Computed values

With DFT (PBEsol), we obtain for AgInAt4 (space group I-4) (-0.8% biaxial strain in the (001) plane) a volume of 42 Å³ per atom.

Calculations on Y2ZnCo3 (space group R-3m, No. 166) with DFT (PBEsol) yield a calculated band gap of 0.0 eV.

Calculations on perovskite GdScO3 with DFT (PBEsol) yield a lattice constant a of 5.716 Å, a lattice constant b of 7.900 Å, a lattice constant c of 5.446 Å, a density of 6.758 g/cm³, a mean distance to the nearest neighbour of 2.115 Å and a shortest distance from Sc to its first shell of neighbours of 2.074 Å. Experimentally, it has a = 5.745, b = 7.931, c = 5.481 Å (orthorhombic perovskite, Pnma setting, powder X-ray diffraction, on the paper's own axes) and a density of 6.638 g/cm³ (perovskite, from unit-cell volume).

Calculations on Nb3Co2Cu (space group P-3m1, No. 164) with OFR2 yield a volume of 14 Å³ per atom.

Calculations on Hf2TeSe4S2 (space group C2, No. 5) with DFT (LDA) yield a calculated band gap of 1.3 eV.

Calculations on Ag (space group Fm-3m) with HSEsol+SOC yield a density of states within about 0.4 eV of the Fermi level of 0.227 states/eV per atom.

Calculations on HgInBiSe (space group R3m, No. 160) with PET-OMAD-S (machine-learned potential) yield a lowest optical phonon at the zone centre (negative if imaginary) of 17.63 cm⁻¹.

With hybrid DFT (HSE06), we obtain for Cd2MnSe3 (space group P6_3mc, No. 186) (remark: not the ground state) a calculated band gap of 1.4 eV.